- ordered Mg0.5Zn0.5O in P-4m2, +1% biaxial strain in the (001) plane: GW (G₀W₀@PBE) computed Eg 3.56 eV; vs experimental value: Mg0.5Zn0.5O (alloy, P63mc): band gap = 4.5 eV (film)